Simulation summary

r2SCAN+rVV10 run on VRuSi [F-43m] finished: E_form = -0.29 eV/atom
PBE run on NiAs-type MnSe [P63/mmc], -2% biaxial strain in the (0001) plane finished: V/N = 18.6 A^3/atom [measured: unstrained MnSe (P63mc): volume = 24.70 Å³/atom (diffraction)]
PBE run on Pd2Ge [P6_3/mmc], external pressure of 5 GPa finished: N(E) within ~0.2 eV of E_F = 0.524 states/eV per atom
rSCAN run on InSe, sheet finished: EA = 4.47 eV
GLLB-SC run on Sr2HfTiO6 [I4/m] (remark: doubtful) finished: CBM effective mass = 0.98 mₑ
PBEsol run on Al8Cu2NiTi [P422], -2.4% (110) biaxial strain finished: out-of-plane strain ε_⊥ for the (110) orientation = 2.604 %
PBEsol run on GaSbP2 [P-4m2], on the lattice of GaAlP2 finished: nearest-neighbor distance averaged over all atoms = 2.303 Å, average Sb-site bond length (4 nearest neighbors) = 2.503 Å
MACE-MPA-0 (machine-learned potential) run on NiPt2Fe [Pmmm], ε_[001] = +1.2%, uniaxial finished: V/N = 13.8 A^3/atom